tetragonal molybdenum dioxide, -1% uniaxial deformation along [110] by PBE → average strain perpendicular to the loading direction 0.172 %
ZrPtS2Se2, sheet, -0.75% biaxial strain in its plane by PBEsol → lowest optical phonon frequency at Γ (imaginary shown as negative) 80.45 cm^-1
ordered Mg0.5Zn0.5Se (space group P6_3mc, #186), (0001)-plane biaxial strain: +3.6% by PET-OMat-S+D3(BJ) (machine-learned potential) → V/N 25.3 Å3/atom
MgY2Te4 (space group P-6m2, #187) by r2SCAN → orientationally averaged effective hole mass (harmonic average) 0.743 m₀
FeNiB2 (space group Amm2, #38), +2.4% uniaxial deformation along [010] by PET-OMat-S (machine-learned potential) → V/N 8.0 Å3/atom
ordered In0.25Ga0.75Te (space group P3m1, #156) by PBE+D3(BJ) → lowest optical phonon frequency at Γ (imaginary shown as negative) 17.35 cm^-1
dicobalt silicide (Co2Si) (space group P6_3/mmc, #194) by GFN1-xTB (tight binding) → V/N 10.9 Å3/atom [lab value: Co2Si (Pnma): volume = 10.89 Å³/atom (diffraction)]
matlockite (PbFCl) (space group P4/nmm, #129), under 6 GPa by AM05 → orientationally averaged effective hole mass (harmonic average) 0.795 m₀
PbTiO2S (space group P4mm) by GW (G0W0@LDA) → calculated direct gap E_g,dir 2.569 eV
CoNiCuAl3 (space group Amm2), +3% shear strain between [100] and [001] by optB88-vdW → mean density of states in a window of roughly ±0.2 eV centred on E_F 0.420 states/eV per atom
ordered Mg0.25Zn0.75O (space group Cc, #9) by PBE0@PBE → calculated energy gap 3.76 eV [lab value: Mg0.25Zn0.75O (alloy, wurtzite, P63mc): band gap = 3.8 eV (film, 300 K, optical absorption)]
alpha-gallium(III) oxide, (0001)-plane biaxial strain: -1% by PET-OMat-S (machine-learned potential) → lowest optical phonon frequency at Γ (imaginary shown as negative) 138.6 cm^-1